Q: What does HSE06 give for the (100) surface plane of FeNi3 (#129) (6.1 Å slab)?
A: The computed bandgap energy is 0.00 eV.

Q: What does HSE06 give for the (001) surface of pyrite-type FeTe2 (Pa-3) (6.2 Å film)?
A: The computed bandgap energy is 1.78 eV.
As measured, bulk FeTe2 (Pnnm) has a band gap of 0.35 eV (electrical transport).

Task: estimate the HSE06 result for the (10-10) surface plane of AlO3Si (#162) (12.3 Å slab).
Answer: computed bandgap energy 5.09 eV

Q: What does r2SCAN give for Au4Ba3Cd3Mg (#8)?
A: The computed bandgap energy is 0.00 eV.